Benchmark for rock-salt SrO (Fm-3m)

Cohesive energy
- calculated, DFT-r2SCAN: 5.29 eV/atom
- calculated, the RPA on formation and cohesion (on r2SCAN's orbitals): 5.03 eV/atom
- calculated, AFQMC, on the r2SCAN structure: 5.21 eV/atom
- calculated, diffusion Monte Carlo, on the r2SCAN structure: 5.21 eV/atom
- calculated, AFQMC: 5.22 eV/atom
- calculated, RPA, on the r2SCAN structure: 5.03 eV/atom
- calculated, DFT-PBE: 5.09 eV/atom
- calculated, diffusion Monte Carlo on cohesion (with LDA's fixed nodes): 5.18 eV/atom
- calculated, r2SCAN+rVV10: 5.44 eV/atom
- calculated, AFQMC on cohesion (with the RPA's size correction): 5.21 eV/atom
- expt.: 1002 kJ/mol, or 5.193 eV per atom (atomization energy of the solid, per formula unit)
- expt.: 240 kcal/mol, or 5.2 eV per atom
- expt.: 5.18 eV per atom (with the zero-point motion left in, extrapolated to 0 K, from enthalpies of formation and atomisation)

Thermal expansion at 300 K
- calculated, DFT-PBEsol: 12.82 10⁻⁶/K
- calculated, DFT-PBE: 14.3 10⁻⁶/K
- calculated, r2SCAN, quasi-harmonic to first order: 12.4 10⁻⁶/K
- calculated, PET-OMAD-S (machine-learned potential): 12.75 10⁻⁶/K
- calculated, DFT-r2SCAN: 13.2 10⁻⁶/K
- calculated, DFT (LDA): 11.26 10⁻⁶/K
- calculated, first-order quasi-harmonic phonons in HSE06 (with r2SCAN's k-mesh correction): 13.1 10⁻⁶/K
- calculated, fully quasi-harmonic phonons in HSE06 (with r2SCAN's k-mesh correction): 14 10⁻⁶/K
- expt.: 13.5 10⁻⁶/K (cubic, 293 to 923 K)

Transverse speed of sound
- calculated, DFT (LDA): 3.482 km/s
- calculated, PBE+D3(BJ): 3.428 km/s
- calculated, DFT-HSE06: 3.44 km/s
- calculated, MACE-MPA-0 (machine-learned potential): 3.397 km/s
- calculated, r2SCAN, from the elastic constants: 3.46 km/s
- calculated, DFT-PBEsol: 3.42 km/s
- calculated, PET-MAD-S 1.6+D3(BJ) (machine-learned potential): 3.477 km/s
- calculated, r2SCAN+D3(BJ): 3.502 km/s
- calculated, PET-OMAD-S (machine-learned potential): 3.304 km/s
- calculated, DFT-r2SCAN: 3.469 km/s
- calculated, PBEsol+D3(BJ): 3.575 km/s
- calculated, optPBE-vdW: 3.428 km/s
- calculated, rev-vdW-DF2: 3.452 km/s
- calculated, DFT-PBE: 3.36 km/s
- expt.: 3.423 km/s (rock salt, single crystal, 298 K, Hill average from single-crystal constants, ultrasonic pulse)
- expt.: 3.43 km/s (rock salt, single crystal, 300 K, Hill average from single-crystal constants, ultrasonic pulse)

C44
- calculated, DFT-PBEsol: 54.72 GPa
- calculated, BLYP: 55.3 GPa
- calculated, optPBE-vdW: 53.37 GPa
- calculated, MS2: 55.8 GPa
- calculated, DFT (LDA): 55.9 GPa
- calculated, r2SCAN+D3(BJ): 54.65 GPa
- calculated, MACE-MPA-0+D3(BJ) (machine-learned potential): 54.4 GPa
- calculated, DFT-HSE06: 56.62 GPa
- calculated, PBE0: 57.4 GPa
- calculated, DFT-r2SCAN: 54.83 GPa
- calculated, LAK: 57.2 GPa
- calculated, DFT-PBE: 54.4 GPa
- calculated, HSE06+D3: 56.7 GPa
- calculated, vdW-DF2: 53.8 GPa
- expt.: 59.5 GPa (single crystal, 200 K)
- expt.: 55.6 GPa (rocksalt)
- expt.: 56 GPa

Highest zone-center phonon (calculated without LO-TO splitting)
- calculated, PBE0: 209 cm⁻¹
- calculated, r2SCANh: 218 cm⁻¹
- calculated, PET-OMAD, harmonic, on a structure that the potential relaxed and DFT didn't: 196 cm⁻¹
- calculated, MS2: 224 cm⁻¹
- calculated, N12: 200.8 cm⁻¹
- calculated, r2SCAN+D3: 221 cm⁻¹
- calculated, DFT-HSE06: 207 cm⁻¹
- calculated, DFT-r2SCAN: 214.2 cm⁻¹
- calculated, LAK: 228 cm⁻¹
- calculated, PET-OMat, harmonic, on a structure that the potential relaxed and DFT didn't: 197 cm⁻¹
- calculated, vdW-DF3-opt2: 213 cm⁻¹
- calculated, rVV10: 211 cm⁻¹
- calculated, DFT (LDA): 218.2 cm⁻¹
- calculated, DFT-PBEsol: 206 cm⁻¹
- expt.: 224.2 cm⁻¹ (TO mode)
- expt.: 224 cm⁻¹

C12
- calculated, DFT (LDA): 52.2 GPa
- calculated, DFT-r2SCAN: 47.94 GPa
- calculated, HSE06+D3: 50.1 GPa
- calculated, DFT-PBE: 46.94 GPa
- calculated, DFT-PBEsol: 48.13 GPa
- calculated, r2SCAN+D3: 48.6 GPa
- calculated, MACE-MPA-0 (machine-learned potential): 45.57 GPa
- calculated, PBE0: 51.3 GPa
- calculated, revTPSS: 45.9 GPa
- calculated, PET-MAD-S 1.6+D3(BJ) (machine-learned potential): 46.15 GPa
- calculated, r2SCAN+rVV10: 48.6 GPa
- calculated, DFT-HSE06: 51.3 GPa
- calculated, MACE-MPA-0+D3(BJ) (machine-learned potential): 43.66 GPa
- calculated, PBE+D3: 44.77 GPa
- expt.: 46 GPa (298 K)
- expt.: 43.5 GPa (rock salt, single crystal)

Formation energy
- calculated, r2SCAN+D4: -3.017 eV/atom
- calculated, DFT-HSE06: -2.761 eV/atom
- calculated, DFT-PBEsol: -2.831 eV/atom
- calculated, vdW-DF2: -3.132 eV/atom
- calculated, SevenNet-l3i5 (machine-learned potential): -2.73 eV/atom
- calculated, r2SCAN+D3(BJ): -3.051 eV/atom
- calculated, SevenNet-0 (machine-learned potential): -2.761 eV/atom
- calculated, r2SCAN+D3: -3.048 eV/atom
- calculated, HSEsol: -2.862 eV/atom
- calculated, PBE0: -2.792 eV/atom
- calculated, DFT (LDA): -3.108 eV/atom
- calculated, DFT-PBE: -2.719 eV/atom
- calculated, WC: -2.98 eV/atom
- calculated, TPSS: -2.789 eV/atom
- expt.: -141.1 kcal/mol, or -3.059 eV/atom (formation enthalpy, 298 K)

Static dielectric constant
- calculated, r2SCAN+rVV10: 16.2
- calculated, r2SCAN+D3(BJ): 16.34
- calculated, r2SCANh: 16.3
- calculated, HSEsol: 16.7
- calculated, DFT-HSE06: 17.7
- calculated, r2SCAN+D3(BJ)-ATM: 16.48
- calculated, DFT-PBEsol: 19.21
- calculated, DFT-PBE: 20.31
- calculated, B3LYP: 17.9
- calculated, PBE0: 17.4
- calculated, r2SCAN0: 15.3
- calculated, DFT-r2SCAN: 16.97
- calculated, PBE+D3: 19
- calculated, DFT (LDA): 18.24
- expt.: 13

Poisson's ratio
- calculated, SCAN: 0.237
- calculated, MACE-MPA-0+D3(BJ) (machine-learned potential): 0.228
- calculated, vdW-DF2: 0.226
- calculated, DFT-PBE: 0.232
- calculated, rigid-ion Morse (force field): 0.269
- calculated, PBE0: 0.237
- calculated, DFT-HSE06: 0.236
- calculated, revPBE+D3: 0.229
- calculated, DFT-PBEsol: 0.238
- calculated, DFT (LDA): 0.245
- calculated, r2SCAN0: 0.239
- calculated, PBE+D3: 0.233
- calculated, PET-OMAD-S (machine-learned potential): 0.239
- calculated, DFT-r2SCAN: 0.236
- expt.: 0.235 (isotropic average of measured elastic constants)
- expt.: 0.21 (cubic, polycrystal, 293 K)
- expt.: 0.212 (300 K, Hill average of single-crystal elastic constants)

Debye temperature
- calculated, MACE-MPA-0 (machine-learned potential): 431.1 K
- calculated, PET-OMAD-S (machine-learned potential): 425.7 K
- calculated, DFT-PBE: 426.8 K
- calculated, rev-vdW-DF2: 440.9 K
- calculated, PBEsol+D3(BJ): 463.2 K
- calculated, optB88-vdW: 452.6 K
- calculated, B3PW91: 439.1 K
- calculated, r2SCAN+D3(BJ): 448.9 K
- calculated, PET-MAD-S 1.6+D3(BJ) (machine-learned potential): 445.9 K
- calculated, DFT (LDA): 454.1 K
- calculated, DFT-r2SCAN: 442.9 K
- calculated, DFT-PBEsol: 439.7 K
- calculated, r2SCAN+rVV10: 448 K
- calculated, DFT-HSE06: 439.4 K
- expt.: 438.1 K (rock salt, 298 K, from elastic constants, Hill average of single-crystal elastic constants, ultrasonic pulse)
- expt.: 438.5 K (rock salt, 296 K, from elastic constants, Hill average of single-crystal elastic constants, ultrasonic pulse)